Crystal & Symmetry & Case & Method & Remark & Result & experiment \\
\hline
zinc metasilicate & R3c & - & r²SCAN & - & electron band mass 0.34 m_0 & - \\
IrSi₂ & Fm3̄m & - & PET-OMat-S (machine-learned potential) & - & E_form -0.51 eV per atom & - \\
NbTa₄N₅ & P6̄m2 & neutral N monovacancy (V_N) (site 3 of 3), pure-element reservoirs, 40-atom supercell & PET-OMAD-S (machine-learned potential) & - & formation energy 4.21 eV & - \\
beta-iron monoboride & - & (010) surface, 5.9 Å thick film & GGA-PBEsol & - & average DOS within approximately ±0.2 eV of the Fermi level 0.972 states/eV per atom; near-EF spin polarization -51.46 %; maximum atom-resolved spin moment 1.612 μB & - \\
In₅PAs₃Sb & Cm & neutral As monovacancy (V_As) (site 2 of 3), pure-element reservoirs, 30-atom supercell & MACE-MPA-0 (machine-learned potential) & - & formation energy 1.71 eV & - \\
W3MoO12 & Amm2 & F substituting for O (site 4 of 5), 1 in 24 & GGA-PBEsol & - & ΔE_sub -1.22 eV & - \\
Ga₂TeSe & R3̄m & - & GGA-PBEsol & - & E_form -0.32 eV per atom & - \\
Ti₆CN₅ & C2/m & (100) surface, 4.5 Å thick film & GGA-PBEsol & doubtful: it includes the strain energy of another functional's geometry & surface formation energy 3.20 J m⁻² & - \\
titanium aluminide & P3̄m1 & Nb dopant on a Ti site (Nb_Ti), 1 of 18 replaced & PET-OMat-S (machine-learned potential) & - & ΔE_sub 0.26 eV & - \\
Zn₂Ni₃O₈ & P6₃mc & - & r²SCAN & - & cell parameter a 5.676 angstrom; lattice parameter c 9.068 angstrom & - \\
alpha-AgF2 & Pbca & sheet, 2 layers & r2SCAN+D3(BJ) & - & average DOS within approximately ±0.2 eV of the Fermi level 0.559 states/eV per atom & - \\
HfO2 & Pbca & - & SevenNet-l3i5+D3(BJ) (machine-learned potential) & - & atomic volume 11.5 Å³ per atom & volume = 11.04 Å³/atom (diffraction) \\
Cd₄Se₂STe & Amm2 & - & GGA-PBE & - & atomic volume 30.4 Å³ per atom & - \\
rutile tin dioxide & - & (100) surface, 7.2 Å thick film & HSE06@PBE & - & E_vac − E_CBM 6.21 eV & SnO2 (P42/mnm): electron affinity = 4.9 eV \\
ZnSiS₃ & - & two-dimensional structure & GGA-PBEsol & - & average DOS within approximately ±0.4 eV of the Fermi level 0.234 states/eV per atom & - \\
silicon carbide & P6₃/mmc & (101̄0) surface, 9.9 Å thick film & r²SCAN & doubtful: it includes the strain energy of another functional's geometry & surface formation energy 3.30 J m⁻² & SiC (hexagonal, P63mc): mean surface energy = 3 J/m² \\
Sc5InN6 & C2/m & - & WC & - & calculated energy gap 0.37 eV & - \\
fluorite-type In₂Au & - & (111) surface, 11.6 Å thick film & GGA-PBE & - & surface formation energy 0.50 J m⁻² & - \\
NaH₆Al₃Se₂O₁₄ & R3̄m & neutral H monovacancy (V_H), periodic cell with 26 atoms & HSE06@PBE & - & calculated maximum bandgap in the neighbourhood of the Fermi energy 2.674 eV; calculated electronic gap between occupied and empty levels 2.623 eV; net μ_spin per cell 1 μB; maximum atom-resolved spin moment 0.432 μB & - \\
YIr2Si2 & I4/mmm & Ge substituting for Si, 1 in 10 & r²SCAN & - & ΔE_sub 0.83 eV & - \\
Al₃Rh & P4/mmm & Ni dopant on a Rh site (Ni_Rh), 1 of 8 replaced & SevenNet-0 (machine-learned potential) & - & ΔE_sub 1.03 eV & - \\
In4AlGaN6 & Cm & neutral N interstitial, 36-atom cell & GGA-PBE & - & net μ_spin per cell 1.074 μB; maximum atom-resolved spin moment 0.247 μB & - \\
pseudobrookite magnesium dititanate & - & (001) surface, 10.1 Å thick film & GGA-PBE & - & E_vac − E_CBM 3.93 eV & - \\
CsLuS2 & P63/mmc & (11-20) surface, 3.9 Å film & PBEsol+D3 & - & E_vac − E_CBM 1.92 eV & - \\